First-principles data

Task: estimate the G0W0 with spin-orbit coupling result for epsilon-bismuth oxide (space group Pccn, #56).
Answer: calculated band gap 3.54 eV
As measured, Bi2O3 (α, monoclinic, P21/c) has a band gap of 2.85 eV.

Task: estimate the r2SCANh result for InGa15Ge8S8 (space group C2).
Answer: calculated band gap 1.62 eV

Task: estimate the HSE06 result for K$_3$BN$_2$ (space group P2$_1$/c, #14).
Answer: calculated band gap 2.77 eV

Task: estimate the DD-RSH-CAM with spin-orbit coupling result for Cd$_2$SeS (space group P3m1, #156).
Answer: calculated band gap 2.09 eV

Q: What does HSE06 give for Cs2CO3 (space group P21/c)?
A: The calculated band gap is 5.29 eV.

Q: What does r2SCANh give for Cd$_8$Ag$_{16}$Si$_7$CS$_{32}$ (space group Cm, #8)?
A: The calculated band gap is 2.07 eV.

Q: What does HSE06+D3 give for ZnCu$_2$GeTe$_3$S (space group Cm, #8)?
A: The calculated band gap is 0.64 eV.

Q: What does rev-vdW-DF2 give for half-Heusler lanthanum platinum bismuthide (space group F$\bar{4}$3m, #216)?
A: The calculated band gap is 0.00 eV.

Task: estimate the DD-RSH-CAM result for calcite (calcium carbonate).
Answer: calculated band gap 10.02 eV

Q: What does HSE06 give for BaCaSn (space group Pnma)?
A: The calculated band gap is 0.61 eV.

Q: What does HSE06 give for lanthanum gallium osmium oxide (La$_7$Ga$_{16}$OsO$_{36}$) (space group Cm, #8)?
A: The calculated band gap is 2.28 eV.

Q: What does HSE06 give for actinium tantalum oxide (AcTaO$_4$) (space group Cmc2$_1$, #36)?
A: The calculated band gap is 4.81 eV.

Task: estimate the HSE06 result for RbC4O4N3H2 (space group P21/c).
Answer: calculated band gap 5.09 eV

Task: estimate the r2SCAN+rVV10 result for the Sr-Au-Hg compound Sr$_2$Au$_2$Hg (space group P4/mbm, #127).
Answer: calculated band gap 0.00 eV

Q: What does r2SCAN+U give for zinc nickel tantalum oxide (Zn$_2$NiTa$_2$O$_8$) (space group C2/c, #15)?
A: The calculated band gap is 3.64 eV.

Task: estimate the r2SCAN+rVV10 result for Li4Zr3O8 (space group C2/m).
Answer: calculated band gap 3.60 eV

Task: estimate the r2SCANh result for Lu6MgZrTa8O32 (space group C2) (no spin).
Answer: calculated band gap 5.62 eV

Task: estimate the HSE06+D3 result for ScGa35Se36 (space group P3m1).
Answer: calculated band gap 1.65 eV

Task: estimate the HSE06 result for ZnBaPF (space group P4/nmm, #129).
Answer: calculated band gap 1.24 eV

Q: What does HSE06 give for MoSmO$_4$Cl (space group C2/m, #12) (remark: 4f levels left out)?
A: The calculated band gap is 4.05 eV.

Task: estimate the HSEsol result for lanthanum titanium oxide (La$_4$Ti$_3$O$_{12}$) (space group R$\bar{3}$, #148).
Answer: calculated band gap 4.60 eV
Experiment gives it a band gap of 3.9 eV (powder, diffuse reflectance).

Q: What does HSE06 give for terbium platinum germanide (Tb$_2$Pt$_9$Ge$_3$) (space group C2/c, #15) (remark: 4f levels left out)?
A: The calculated band gap is 0.00 eV.

Q: What does HSE06 give for magnesium zinc selenide (MgZnSe$_2$) (space group I$\bar{4}$2d, #122)?
A: The calculated band gap is 2.97 eV.

Q: What does HSEsol give for In$_2$GeTe (space group I$\bar{4}$2d, #122)?
A: The calculated band gap is 0.49 eV.

Task: estimate the HSE06 with spin-orbit coupling result for smirnite (Bi$_2$O$_5$Te).
Answer: calculated band gap 3.06 eV
When it is measured, the band gap is 3.21 eV.

Q: What does HSE06 give for bismuth magnesium tantalum oxide (Bi$_{15}$Mg$_{32}$TaO$_{72}$) (space group P3, #143)?
A: The calculated band gap is 2.93 eV.

Task: estimate the HSE06 result for Ca3Ga2P4 (space group C2/c).
Answer: calculated band gap 1.71 eV

Task: estimate the G0W0 with spin-orbit coupling result for In$_4$CdP$_4$Se (space group R3m, #160).
Answer: calculated band gap 1.26 eV

Task: estimate the HSE06 result for calcium titanium oxide (Ca$_4$Ti$_3$O$_{10}$) (space group Pbca, #61).
Answer: calculated band gap 4.06 eV

Q: What does HSE06 give for barium bismuth indium selenide (Ba$_2$BiInSe$_5$) (space group Cmc2$_1$, #36)?
A: The calculated band gap is 1.78 eV.
Experiment gives it a band gap of 1.4 eV.

Q: What does HSE06 give for strontium tin oxide (Sr$_4$SnO$_6$) (space group Cmce, #64)?
A: The calculated band gap is 4.73 eV.

Q: What does r2SCAN give for Li2Ti2Sb2O (space group I4/mmm)?
A: The calculated band gap is 0.00 eV.